Simulation summary

Mg₂AgInS₄ in I4̄2m, tetragonal by r²SCAN → effective mass of electrons 0.24 m0
SbAsO₄ in I4₁/a, tetragonal by BEEF-vdW → volume per atom 13 A^3/atom [experiment: SbAsO4 (P21/m): volume 14.65 Å³/atom (diffraction)]
ordered Ga₀.₈Al₀.₂As in I4̄, tetragonal by PET-OMAD-S (machine-learned potential) → volume per atom 23 A^3/atom
AuRhCuZn in F4̄3m, cubic by SCAN+rVV10 (remark: doubtful: it includes the strain energy of another functional's geometry) → ΔHf -0.2 eV/atom
AlNiP in P-6m2 by SevenNet-0 (machine-learned potential) → ΔHf -0.4 eV/atom
In₂GaPAs₂ in Imm2, orthorhombic by GW (G0W0 from r2SCAN) → calculated minimum direct band gap 0.850 eV
SrCa₂AgN in P4/mmm, tetragonal by HSE → calculated band gap Eg 0.0 eV
LaScSb in P4/nmm, tetragonal by rSCAN → calculated band gap Eg 0.0 eV
RbGaGeBr₆ in P312, trigonal by PET-OMat-S (machine-learned potential) (remark: without LO-TO splitting) → ω_max(Γ) 196 cm^-1
ditantalum pentoxide in Cmmm, orthorhombic, (010) biaxial strain, ε∥ = +2.4%, ε⊥ = 0 by GGA-PBEsol (remark: without LO-TO splitting) → ω_max(Γ) 804 cm^-1
TiIrPtAu in Pmmm, orthorhombic, fixed TiIrPtNi cell by r²SCAN → avg. NN distance rNN 2.643 Å, average Au-site bond length (12 nearest neighbors) 2.683 Å
VTa₂B₂ in P4/mbm, tetragonal by LDA → calculated band gap Eg 0.0 eV